Calculations on trigonal WVS2Se2 in #156 (biaxial ε∥ = +1.2%, (0001) plane) with rev-vdW-DF2 yield a total magnetic moment per atom of 0.1 μB per atom.

Calculations on α-Co in #194 with PET-OMat-S (machine-learned potential) yield a volume of 11 Å³ per atom. In the lab, Co (P63/mmc) shows a volume of 11.07 Å³/atom (diffraction).

Calculations on orthorhombic ordered Sn1.5Ge0.5C in #44 with PET-MAD-S 1.6 (machine-learned potential) yield a formation energy from the elements of 0.7 eV per atom.

With MACE-MPA-0 (machine-learned potential), we obtain for Rh2CoPtAl4 in P4/mmm a bulk modulus of 199 GPa.